Simulation summary

According to HSE06, In4BAs3Sb2 [Cm, no. 8] (remark: doubtful: it includes the strain energy of another functional's geometry) has an energy of formation of -0.05 eV per atom.

At the HSE06 level, SnGe2S6 [Fdd2, no. 43] shows a theoretical band gap of 3.45 eV.

According to r2SCAN, Au3In [Pmmn] (-2% uniaxial strain along [001]) has a lattice constant b of 6.100 Å, a density of 15.96 g/cm³, a mean distance to the nearest neighbour of 2.909 Å and a mean transverse strain of 0.864 %. As measured, Au3In (Pmmn) has a = 4.746, b = 5.864, c = 5.168 Å (X-ray diffraction, on the paper's own axes).

According to PBEsol, D0c Pt3Al has a volume of 14.5 Å³ per atom.

According to LDA, Sc6Sb2PS3 [C2/m, no. 12] has a volume of 19.0 Å³ per atom.

At the vdW-DF-C09 level, Sr2LaTaO6 [R-3, no. 148] shows a mean electron mass of 0.67 electron masses.

According to LDA, Co2HfSi2 [I4/mmm, no. 139] ((100) biaxial strain, ε = +1.5%) has a density of states within about 0.2 eV of the Fermi level of 0.530 states/eV per atom.

According to PBEsol+SOC, Ta3Mo2Co [P4/mmm] has a density of states within about 0.2 eV of the Fermi level of 0.833 states/eV per atom.

According to PBEsol+DMFT, nickel stannate [R-3, no. 148] (-1.5% uniaxial strain parallel to [11-20]) has a theoretical band gap of 3.44 eV.

According to MACE-MPA-0 (machine-learned potential), CoGa2 [P4/mmm, no. 123] has a lowest optical phonon at the zone centre (negative if imaginary) of 110.8 cm⁻¹.

At the PBEsol level, Ga3P2Sb [I-4m2, no. 119] ((001) biaxial strain, ε = +1.6%) shows a theoretical smallest direct gap of 0.384 eV. When Ga3P2Sb (alloy, F-43m) is measured, the band gap is 1.65 eV (film).

According to HSE06, RuPt2Au [P4/mmm] (remark: doubtful: it includes the strain energy of another functional's geometry) has an energy of formation of 0.04 eV per atom.

At the mBEEF level, ordered Hf0.5Ti0.5Ru [P4/mmm, no. 123] (remark: doubtful) shows a mean Fermi velocity of 7.179 10⁵ m/s.

At the r2SCAN level, ZrPd2Zn3 [P4mm] (on the lattice of TiPd2Zn3) shows a lowest optical phonon at the zone centre (negative if imaginary) of 88.23 cm⁻¹.

At the PET-MAD-S 1.6 (machine-learned potential) level, rock-salt TaC [Fm-3m] (-1.5% uniaxial strain along [111]) shows a volume of 11.0 Å³ per atom. Measurements on unstrained TaC (Fm-3m) find a volume of 11.04 Å³/atom (diffraction).

At the r2SCAN level, Mg2CdSn2Te5 [R3m, no. 160] shows an energy of formation of -0.52 eV per atom.

At the r2SCAN level, MoCu2 [Fd-3m] shows a volume of 12.6 Å³ per atom.

At the r2SCAN-L level, Mg4Sc3Ag [Im-3m] shows a density of states within about 0.4 eV of the Fermi level of 0.860 states/eV per atom.

At the PBEsol level, palladium selenate [C2/c, no. 15] shows a lattice constant a of 7.770 Å, a lattice constant b of 6.445 Å, a lattice constant c of 7.684 Å, a density of 4.356 g/cm³, a mean distance to the nearest neighbour of 1.733 Å and a β of the conventional cell of 98.87 °. When PdSeO4 (C2/c) is measured, a = 8.171, b = 5.286, c = 8.115 Å (single crystal, single-crystal X-ray diffraction, on the paper's own axes).

At the r2SCAN level, LaAuO3 [Ama2] shows a theoretical band gap of 2.23 eV.

According to PBEsol, YScCu [I4mm, no. 107] has a lowest optical phonon at the zone centre (negative if imaginary) of 112.8 cm⁻¹.

According to PBEsol, Al4PAs3 [P-4m2] (remark: without LO-TO splitting) has a top optical phonon of 426 cm⁻¹.

At the PBEsol+D3(BJ) level, ordered CdSe0.2Te0.8 [Imm2, no. 44] shows a theoretical smallest direct gap of 0.679 eV. Experimentally, CdSe0.2Te0.8 (alloy, F-43m) has a band gap of 1.43 eV (photoluminescence).

According to PBEsol, NaLiSrBr4 [Cm] (at 3 GPa) has a lowest optical phonon at the zone centre (negative if imaginary) of 41.48 cm⁻¹.